First-principles data

Calculations on tetragonal ScMo2Al4 (I4/mmm, tetragonal) with r2SCAN yield a V/N of 16.5 A^3/atom. Calculations on cubic PdAl2 (Fm-3m, cubic) with r2SCAN yield a V/N of 17.1 A^3/atom. With r2SCAN, we obtain for dzharkenite (FeSe2) a V/N of 16.0 A^3/atom. When FeSe2 (Pnnm) is measured, the volume is 16.61 Å³/atom (diffraction). Calculations on orthorhombic LaBO3 (Pnma, orthorhombic) with r²SCAN+rVV10 yield a V/N of 12.2 A^3/atom. In the lab, LaBO3 (Pnma) shows a volume of 12.52 Å³/atom (diffraction). With r2SCAN, we obtain for monoclinic Hg11Cd12CrO24 (Cm, monoclinic) a V/N of 16.3 A^3/atom. With r2SCAN, we obtain for cubic HfNiBi (F-43m, cubic) (spin polarization neglected) a V/N of 20.0 A^3/atom. Calculations on CdBeSe2 (Pna21) with r2SCAN yield a V/N of 22.2 A^3/atom. Calculations on rock-salt PbSe with r²SCAN+rVV10 yield a V/N of 29.0 A^3/atom. Experimentally, PbSe (Fm-3m) has a volume of 28.71 Å³/atom (diffraction). With HSE06+D3, we obtain for trigonal ordered Mg0.2Zn0.8O (P3m1, trigonal) a V/N of 11.6 A^3/atom. Calculations on tetragonal NaZnAs (P4/nmm, tetragonal) with r²SCANh yield a V/N of 20.1 A^3/atom. With r2SCAN, we obtain for rhombohedral Co2Ir3 (R-3m, rhombohedral) a V/N of 13.1 A^3/atom. With r2SCAN, we obtain for Li2Mg2Cu (R-3m) a V/N of 17.3 A^3/atom.